Computed values

Formula & Symmetry & System & Functional & Remark & Result & experiment \\
\hline
monoclinic Cu2Sn2Te3 & P21/c & - & HSE12 & - & calculated band gap 0.00 eV & - \\
orthorhombic CrFe3PtNi & Pmm2 & at 2.5 GPa & r²SCAN & doubtful & density of states within about 0.2 eV of the Fermi level 0.510 states/eV per atom; spin polarisation near the Fermi level -23.84 %; largest spin moment on one atom 2.979 μB & - \\
orthorhombic V11Fe & Immm & - & r²SCAN & - & density of states within about 0.4 eV of the Fermi level 1.314 states/eV per atom & - \\
cubic Ba2GaSbO6 & Fm-3m & - & mTASK & doubtful & hole mass (harmonic mean over directions) 1.044 m_e & - \\
rhombohedral KNbO3 & R3m & - & PBEsol & without LO-TO splitting & highest zone-center phonon frequency 568 cm-1 & highest zone-centre phonon 600 cm⁻¹ (A1(TO) frequency) \\
tetragonal Hf3Fe2Cu & P4/mmm & - & r²SCAN & - & volume 15.6 Å³/atom & - \\
La2VNiO6 & R-3 & -1% biaxial strain in the (0001) plane & PET-OMat-S (machine-learned potential) & not the ground state & energy relative to the unstrained cell 2.279 meV/atom; mean in-plane stress, positive in tension -3.009 GPa & - \\
WRuCu & I4mm & - & HSE06 & - & density of states within about 0.2 eV of the Fermi level 0.535 states/eV per atom; mean Fermi velocity 3.626 10⁵ m/s & - \\
Hf4Sb2AsP & P-3m1 & - & r²SCAN & - & lattice constant a 3.853 Å; lattice constant c 13.13 Å; density 10.46 g/cm³; mean distance to the nearest neighbour 2.692 Å & - \\
cubic WCoCu4 & F-43m & - & PBEsol & - & density 11.67 g/cm³; mean distance to the nearest neighbour 2.451 Å; lattice constant a 6.564 Å; mean distance from the W site to its 16 nearest neighbours 2.752 Å & - \\
WC-type TaN & - & under biaxial strain of -1.2% in the (10-10) plane & HSE06 & - & volume 10.5 Å³/atom & unstrained TaN (P-6m2): volume 10.78 Å³/atom (diffraction) \\
orthorhombic Ti2NbSb & Ama2 & under biaxial strain of -1.5% in the (001) plane & r²SCAN & - & density of states within about 0.2 eV of the Fermi level 1.212 states/eV per atom; energy relative to the unstrained cell 4.288 meV/atom; mean in-plane stress, positive in tension -2.716 GPa & - \\
cubic NbOs3 & Pm-3m & - & PBEsol+D3(BJ) & - & bulk modulus 371 GPa & - \\
CO2 & Pnma & at 3 GPa & LDA & without LO-TO splitting & highest zone-center phonon frequency 2449 cm-1 & CO2 (alpha-CO2 (cubic), Pa-3): highest zone-centre phonon 2344 cm⁻¹ (film, 65 K, infrared transmission spectroscopy) \\
TiRhPtCu & Pmmm & at 3 GPa & SG4 & - & volume 13.4 Å³/atom & - \\
tetragonal Mn4Co3Ni & P4/mmm & - & PBEsol & - & volume 11.3 Å³/atom & - \\